Computed values

orthorhombic Cl2 O2 U1 (#62) / r2SCAN+rVV10 / cell volume per atom: 20.7 Å3/atom; vs lab value: volume 20.99 Å³/atom (diffraction)
CaLa5Si12ON21 (Cm) / HSE06 hybrid DFT / theoretical minimum direct band gap: 4.41 eV / crystallographic density D<sub>x</sub>: 4.61 g cm⁻³ / energy above the convex hull of competing phases: 22 meV per atom
monoclinic Ga1 Po2 Rb1 (#15) / HSE06 hybrid DFT / theoretical minimum direct band gap: 1.18 eV / theoretical band gap including spin-orbit coupling: 0.52 eV / crystallographic density D<sub>x</sub>: 5.75 g cm⁻³ / energy above the convex hull of competing phases: -43 meV per atom
(100)-oriented orthorhombic F1 I1 O1 Pb2 surface (#67), against: water / band alignment in G0W0 (on r2SCAN's bands) (remark: about 0.9 eV more on a face of like energy) / G0W0 driving force for photocatalytic hydrogen evolution at pH 7: -0.18 eV / limiting driving force for water splitting at pH 7 on the most stable surface (G0W0): -0.18 eV
NiAs-type PtBi, neutral vacant Pt site, Pt-rich / r2SCAN+rVV10 / formation enthalpy: 0.67 eV
(110)-oriented tetragonal silver bismuth fluoride Ag<sub>5</sub>BiF<sub>8</sub> surface (#119) / r2SCAN meta-GGA (remark: may be polar) / γ<sub>surf</sub>: 0.49 J/m^2
orthorhombic sodium cadmium tantalum nitride NaCd<sub>2</sub>Ta<sub>2</sub>N<sub>5</sub> (#36) / r2SCAN meta-GGA / ΔE<sub>f</sub>: -0.70 eV/atom
Al5Si4C4N5 (P3m1) / HSE06 hybrid DFT / theoretical band-gap energy: 1.00 eV
rhombohedral thorium tungsten nitride Th<sub>3</sub>W<sub>4</sub>N<sub>12</sub> (#146) / r2SCAN meta-GGA / theoretical band-gap energy: 1.57 eV
cubic sodium lead niobium oxide Na<sub>3</sub>PbNb<sub>4</sub>O<sub>12</sub> (#204) / r2SCAN meta-GGA / crystallographic density D<sub>x</sub>: 5.72 g cm⁻³ / energy above the convex hull of competing phases: 26 meV per atom / cohesive energy per atom: 5.91 eV/atom / N(E<sub>F</sub>): 0.16 per eV per atom
tetragonal barium tantalum molybdenum arsenide BaTa<sub>18</sub>Mo<sub>16</sub>As<sub>4</sub> (#123) / r2SCAN+rVV10 / rigidity modulus: 75 GPa / Young modulus: 197 GPa
orthorhombic As1 Ba1 Mg2 N1 (#63) / r2SCAN meta-GGA / bulk modulus B<sub>0</sub>: 60 GPa
(100)-oriented cubic hafnium tungsten osmium nitride Hf<sub>3</sub>WOs<sub>2</sub>N surface (#227) / r2SCAN meta-GGA / γ<sub>surf</sub>: 3.02 J/m^2
Ac2O2Te (I4/mmm) / r2SCAN+rVV10 / net magnetic moment μ: 0.00 μ_B/atom
ScCoRhGa (F-43m) / r2SCAN meta-GGA / net magnetic moment μ: 0.00 μ_B/atom
tetragonal Gd2 Mg2 N1 O11 Si3 Y1 (#82) / r2SCAN meta-GGA (remark: the magnetic order is undecided) / site magnetic moment (max.): 6.88 Bohr magnetons
rhombohedral radium telluride Ra<sub>4</sub>Te<sub>3</sub> (#166) / r2SCAN meta-GGA / rigidity modulus: 8 GPa / Young modulus: 20 GPa
BaSnAs2 (I-42d) / HSE06 with spin-orbit coupling / theoretical band-gap energy: 0.87 eV
tetragonal lithium magnesium chloride Li<sub>2</sub>MgCl<sub>4</sub> (#91) / HSE06 hybrid DFT / theoretical band-gap energy: 7.24 eV
monoclinic C1 Cu18 Ga4 Ir2 Ni4 Pt4 (#10), spin-restricted / r2SCAN+rVV10 / ΔE<sub>f</sub>: -0.09 eV/atom
trigonal Al2 Au1 Hf3 Pd1 Pt1 Sb1 (#156), neutral vacant Pt site / r2SCAN meta-GGA / change in total supercell magnetisation on introducing a vacancy: 0.00 Bohr magnetons
trigonal Te / r2SCAN+rVV10 / rigidity modulus: 16 GPa / Young modulus: 39 GPa; vs lab value: shear modulus 16.7 GPa (A8), Young's modulus 41.2 GPa (291 K)
rhombohedral rubidium yttrium uranium oxide RbYU<sub>2</sub>O<sub>8</sub> (#166) / r2SCAN meta-GGA / net magnetic moment μ: 0.00 μ_B/atom
orthorhombic Ga1 Na1 O6 Si2 (#60) / r2SCAN meta-GGA / bulk modulus B<sub>0</sub>: 134 GPa; vs lab value: Ga1 Na1 O6 Si2 (clinopyroxene, C2/c): bulk modulus 122 GPa (300 K)
(131)-oriented C49-TiSi<sub>2</sub> surface, slab: large / BEEF-vdW, on RPBE's structures / H adsorption energy (BEEF-vdW): -0.15 eV / N adsorption energy (BEEF-vdW): -1.02 eV / BEEF-vdW adsorption energy difference (H minus N): 0.86 eV
CuBe4AlO6 (P63/mmc) / GGA-PBEsol / ΔE<sub>f</sub>: -2.57 eV/atom
tetragonal zinc beryllium chloride Zn<sub>5</sub>BeCl<sub>4</sub> (#82) / r2SCAN meta-GGA / cell volume per atom: 20.5 Å3/atom
rhombohedral N2 Rh1 Se2 Zr2 (#166) / r2SCAN meta-GGA / site magnetic moment (max.): 0.53 Bohr magnetons / magnetization: 0.10 T / abs((N_↑ − N_↓)/(N_↑ + N_↓)) at E<sub>F</sub>: 80 % / energy of the lowest non-ferromagnetic order relative to the ferromagnetic state: 5 meV per magnetic atom
hexagonal Ca1 Po1 (#194), H interstitial defect / the study of a defect (r2SCAN, against HSE06's band edges) / defect formation energy at mid-gap under the most favorable growth conditions: 1.87 eV
tetragonal strontium tantalum carbide SrTa<sub>4</sub>C<sub>4</sub> (#87) / GGA-PBEsol / ΔE<sub>f</sub>: -0.42 eV/atom
PdGe11O24 (C2) / r2SCANh / net magnetic moment μ: 0.00 μ_B/atom
(10-11)-oriented rhombohedral As1 S1 Y1 Zn1 surface (#160) / r2SCAN+rVV10 (remark: may be polar) / γ<sub>surf</sub>: 0.95 J/m^2